| Compound | Space group | Case | Functional | Remark | Result | measured |
|---|---|---|---|---|---|---|
| ordered Mg0.5Cd0.5S0.5Te0.5 | Pmm2, No. 25 | antimony substitutional on tellurium (Sb_Te), 1 in 8 | LDA | doubtful | total spin magnetic moment of the cell 0.002 μB; largest single-site spin moment (m_max) 0.000 μB | - |
| CoSO4 | Pnma | N substituting for O (3-fold site), 1 in 32 | r2SCAN | not the ground state | computed maximum gap around the Fermi energy 0.663 eV; computed energy gap between occupied and unoccupied states 0.048 eV | - |
| GaBAsSb | Pmm2 | - | GAM | - | electronic DOS in a window of about ±0.4 eV centered on the Fermi energy 0.065 states/eV per atom | - |
| A15 Nb3Si | - | cadmium substitutional on niobium (Cd_Nb), 1 in 24 | BEEF-vdW | - | electronic DOS in a window of about ±0.4 eV centered on the Fermi energy 0.877 states/eV per atom | - |
| Ag4ZnCdSi2S4Se4 | P1 | - | HSE06 | - | average nearest-neighbor distance around Cd (CN = 4) 2.605 Å | - |
| FeAg5PdCu2 intermetallic | Fmm2, No. 42 | - | MACE-MPA-0 (machine-learned potential) | - | Hill-averaged shear modulus GH 34.83 GPa; VRH-averaged elastic modulus E 93.76 GPa; highest phonon frequency at q = 0 for the cell used in the calculation 196.8 cm⁻¹; alloy formation enthalpy from the Fmmm parent compounds FePd6Cu2 and FeAg6Cu2 -19.81 meV atom⁻¹; polycrystalline Poisson's ratio ν (Hill average) 0.346; polycrystalline longitudinal sound velocity 3.917 km s⁻¹ | - |
| Ga3Al2P4Sb | R3m | - | MACE-MPA-0 (machine-learned potential) | - | formation energy -0.41 eV per atom | - |
| Hf6Zr2C4N | C2/m, No. 12 | - | r2SCAN+SOC | doubtful: the average over energy may be far from the value at the Fermi level itself, and can even change the other way | electronic DOS in a window of about ±0.4 eV centered on the Fermi energy 0.341 states/eV per atom | - |
| ScAg2CoF7 | Imma | Ti substituting for Sc, 1 in 4 | r2SCAN+rVV10 | not the ground state | total spin magnetic moment of the cell 13 μB; largest single-site spin moment (m_max) 2.683 μB | - |
| ordered HfSn0.5Ge0.5O4 | I-4m2, No. 119 | - | HSE06 | - | conduction-band effective mass 0.45 mₑ | - |
| cadmium zinc selenide CdZn2Se3 | P3m1, No. 156 | (11-20) surface, 6.1 Å film | PBE0@PBE | - | computed energy band gap 3.38 eV | - |
| beta-divanadium pentoxide | P2_1/m, No. 11 | - | r2SCAN+rVV10 | - | computed maximum gap around the Fermi energy 1.797 eV; computed energy gap between occupied and unoccupied states 1.797 eV | V2O5 (Pmmn): optical gap 2.31 eV (powder, diffuse reflectance) |
| dimanganese arsenide | - | (110)-oriented film, about 8 Å thick, with Co for the outermost Mn | PBEsol+DMFT | - | computed energy band gap 0.00 eV | - |
| Bi2Se2Te | - | sulfur substitutional on selenium (S_Se) (3-fold site) in a sheet, 7.14% S | HSE06 | doubtful | electron affinity (EA) 4.43 eV | - |
| InBP2 | P3m1, No. 156 | - | PET-OMat-S (machine-learned potential) | - | volume per atom 18.1 Å³ per atom | - |
| titanium(II) telluride | P4/nmm, No. 129 | - | r2SCAN+D3(BJ) | - | volume per atom 22.2 Å³ per atom | TiTe (P63/mmc): volume 20.34 Å³/atom (diffraction) |
| delafossite ScCuO2 | R-3m, No. 166 | hafnium substitutional on copper (Hf_Cu), 1 in 7 | r2SCAN | doubtful | substitution energy -0.14 eV | - |
| LaBiO2Se (0 1 0) surface | P2_1/m, No. 11 | 8.1 Å film | HSE06 | - | electron affinity (EA) 1.70 eV | - |
| Ti2TaWCo8Ni4 | Fmm2, No. 42 | - | r2SCAN | - | magnetic moment 0.28 Bohr magnetons per atom | - |
| Sc4FeGa3 intermetallic | P4/mmm, No. 123 | (1 1 0) surface, 4.5 Å film | r2SCAN | - | mean nearest-neighbour distance 2.598 Å; slab thickness between the outermost nuclei 2.756 Å; minimum interatomic distance 2.256 Å | - |
| Sr3Au4Cu2 intermetallic | C2/m, No. 12 | neutral oxygen interstitial (O_i), 27-atom cell, from the pure elements | r2SCAN+rVV10 | - | defect formation energy -3.07 eV | - |
| calcium copper oxide CaCuO2 | Cmcm, No. 63 | (0 0 1) surface, 7.7 Å film | r2SCAN | - | electron affinity (EA) 3.64 eV | - |
| Sc2Sn3Bi intermetallic | I4_1/amd, No. 141 | - | OFR2 | - | electronic DOS in a window of about ±0.4 eV centered on the Fermi energy 0.469 states/eV per atom | - |
| ordered Al0.5Ga0.5N (11-20) surface | P3m1, No. 156 | 7.9 Å film | HSE06@PBE | - | E_vac − E_VBM 6.53 eV | - |